Q: What does r2SCAN give for In3AlSb4 (C2/c) (remark: doubtful: it includes the strain energy of another functional's geometry)?
A: The energy measured from that of the C2/m ordering with an unlike-pair fraction of 42% is 7.282 meV/atom.

Task: estimate the PBEsol+DMFT result for Fe3Cd2B2 (Cmmm).
Answer: largest long-lived d-shell local moment in the paramagnetic state 2.331 μB and largest instantaneous d-shell magnetic moment 2.558 μB

Q: What does EAM (force field) give for Co2Pt2Ni3 (Cm) (remark: without LO-TO splitting)?
A: The top zone-centre optical mode is 265 cm⁻¹.

Q: What does PBEsol give for Au4Cu (I4/mmm)?
A: The DOS near EF (about ±0.2 eV) is 0.303 states/eV per atom.

Task: estimate the r2SCAN result for V3PdN (Pm-3m) (remark: without LO-TO splitting).
Answer: top zone-centre optical mode 715 cm⁻¹

Q: What does PBEsol give for NaMnPO5 (P-1) (under +4.5% shear between [001] and [010]) (remark: doubtful)?
A: The hole effective mass (harmonic mean over directions) is 1.323 m_e.

Q: What does r2SCAN give for La4As2SbBi (P2/m) (under uniaxial strain of -1.2% in the [100] direction)?
A: The cell length a is 7.722 Å, the b lattice parameter is 4.526 Å, the unit cell dimension c is 7.904 Å, the crystallographic density Dx is 6.599 g/cm3, the average distance from each atom to its closest neighbor is 3.149 Å and the shortest As–X distance (X in the first shell) is 3.104 Å.

Task: estimate the vdW-DF2 result for Al4InP2Sb3 (Imm2).
Answer: computed min. direct gap 0.295 eV

Q: What does r2SCAN give for beta-Li3TaO4 (C2/c) (P = 2.5 GPa)?
A: The V/N is 9.1 Å³ per atom.
Experiment gives Li3TaO4 (C2/c) at ambient pressure a volume of 9.43 Å³/atom (293 K, diffraction).

Task: estimate the PBEsol result for SrYAgSe3 (Cmcm) (+1.5% (100) biaxial strain).
Answer: CBM effective mass 0.70 m_e

Q: What does HSE06+D3 give for β-oxygen (O) (+1% (0001) biaxial strain)?
A: The computed band-gap energy is 4.31 eV.

Task: estimate the HSE06 result for Zr2CrWTa4C8 (P-1).
Answer: V/N 11.2 Å³ per atom

Task: estimate the PET-OMat-S+D3(BJ) (machine-learned potential) result for Cu3ScAl2Se6 (C2).
Answer: V/N 20.7 Å³ per atom

Q: What does HSE06 give for Mo4PtNi (P2/m)?
A: The computed band-gap energy is 0.00 eV.

Task: estimate the PET-MAD-S 1.6 (machine-learned potential) result for NbWGe2Si2 (C2/m).
Answer: V/N 14.8 Å³ per atom

Task: estimate the HSE06+D3 result for C32H22O2 (P21/c).
Answer: V/N 9.6 Å³ per atom
Measurements on C32H22O2 (P21/c) find a volume of 9.72 Å³/atom (93 K, diffraction).